Task: estimate the rev-vdW-DF2 result for GaN in P6$_{3}$/mmc.
Answer: electron band mass 0.20 m0
Measurements on GaN (wurtzite, P63mc) find an electron mass of 0.23 m_e (infrared spectroscopy).

Q: What does r2SCAN give for LaYAl$_{2}$O$_{6}$ in P4/mmm?
A: The electron band mass is 0.51 m0.

Task: estimate the WC result for a freestanding sheet of TaS$_{2}$.
Answer: frequency of the lowest Γ-point optical mode (negative values denote imaginary frequencies) 211.5 cm-1

Task: estimate the PBE0 result for ordered Ge$_{0.75}$Si$_{0.25}$ in P6$_{3}$mc.
Answer: calculated minimum vertical band gap 1.524 eV

Task: estimate the CHGNet 0.3.0 (machine-learned potential) result for KLaTiO4 in P4/nmm (-2% biaxial strain in the (001) plane).
Answer: E$_{strain}$ 5.572 meV/atom and average in-plane stress (tensile positive) -2.873 GPa

Task: estimate the PW91 result for a sheet of Ti3S4Se2 (on the lattice of Zr3S4Se2).
Answer: calculated bandgap 0.34 eV

Task: estimate the PBEsol result for ZnGaAlO$_{4}$ in R3m (under +3.38% shear between [11$\bar{2}$0] and [1$\bar{1}$00]).
Answer: calculated minimum vertical band gap 1.842 eV

Task: estimate the PBEsol result for SrBi in Cmcm (at p = 3 GPa).
Answer: V/N 33.0 A^3/atom

Q: What does PBEsol give for NiCu$_{2}$O$_{4}$ in I4$_{1}$/a?
A: The calculated bandgap is 0.00 eV.

Task: estimate the PBE+D3(BJ) result for HfSnS2Se2 in P2/m (+0.5% biaxial strain in the (100) plane).
Answer: length of lattice vector a 5.902 angstrom, b lattice parameter 3.713 angstrom, c-axis lattice parameter 6.588 angstrom, mass density 5.982 g/cm^3, average nearest-neighbour interatomic distance 2.616 angstrom and shortest Hf–neighbor distance in the first coordination shell 2.550 angstrom

Task: estimate the WC result for tetragonal TaRu.
Answer: DOS within ~0.2 eV of E$_{F}$ 0.996 states/eV per atom and average electron speed at the Fermi level 4.927 10⁵ m/s

Q: What does HSEsol give for ordered Zr$_{0.5}$Ti$_{0.5}$O$_{2}$ in I$\bar{4}$m2 (+1.5% uniaxial deformation along [001])?
A: The calculated bandgap is 3.62 eV.
As measured, unstrained Zr0.5Ti0.5O2 (alloy, Pbcn) has a band gap of 3.65 eV (diffuse reflectance at room temperature).

Task: estimate the PBE result for ordered SnZnSe$_{1.5}$Te$_{0.5}$ in Pmmm.
Answer: V/N 25.2 A^3/atom

Q: What does r2SCAN give for NaLiNb2O6 in R3?
A: The calculated bandgap is 3.62 eV.

Task: estimate the PBEsol+D3(BJ) result for Li$_{2}$AgCd in F$\bar{4}$3m.
Answer: DOS within ~0.2 eV of E$_{F}$ 0.347 states/eV per atom, average electron speed at the Fermi level 9.579 10⁵ m/s, polycrystalline shear modulus in the Voigt-Reuss-Hill approximation 13.75 GPa, modulus of elasticity (Hill average) 38.26 GPa, elastic constant C$_{11}$ 61.54 GPa and elastic constant C$_{12}$ 57.21 GPa

Task: estimate the PBE result for ZrRuSi in P-62m (-1% biaxial strain in the (0001) plane).
Answer: length of lattice vector a 6.635 angstrom, c-axis lattice parameter 3.748 angstrom, mass density 7.683 g/cm^3, average nearest-neighbour interatomic distance 2.582 angstrom, shortest Ru–neighbor distance in the first coordination shell 2.478 angstrom and maximum distance from Ru to its first-shell neighbors 3.053 angstrom
Measurements on unstrained ZrRuSi (Fe2P type, P-62m) find a = 6.684, c = 3.672 Å (298 K).

Task: estimate the SevenNet-l3i5 (machine-learned potential) result for ZnSnPAs in I2$_{1}$2$_{1}$2$_{1}$ (-0.75% uniaxial deformation along [001]).
Answer: V/N 24.7 A^3/atom

Task: estimate the PBEsol result for ordered Ga$_{0.75}$In$_{0.25}$N in Pmmm.
Answer: V/N 10.3 A^3/atom

Q: What does PBE give for TbMnB$_{4}$ in Pbam?
A: The V/N is 9.7 A^3/atom.

Q: What does PBE give for a sheet of WPBr (remark: without LO-TO splitting)?
A: The ω$_{max}$(Γ) is 313 cm-1.

Task: estimate the AM05 result for CO$_{2}$ in P6$_{2}$22 (at p = 3 GPa).
Answer: V/N 8.0 A^3/atom
In experiments on CO2 (Pa-3) at ambient pressure, the volume is 14.82 Å³/atom (150 K, diffraction).

Q: What does PET-MAD-S 1.6 (machine-learned potential) give for Zn2GeSiN4 in Pc (+3% biaxial strain in the (010) plane)?
A: The V/N is 11.3 A^3/atom.

Q: What does AM05 give for rorisite (CaFCl) in P4/nmm (+3.6% biaxial strain in the (100) plane) (remark: doubtful)?
A: The direction-averaged hole mass m$_{h}$ (harmonic mean) is 1.481 m0.

Q: What does rev-vdW-DF2 give for LiAuTaCl$_{6}$ in R3 (at p = 0.5 GPa)?
A: The (V − V$_{0}$)/V$_{0}$ is -2.393 %.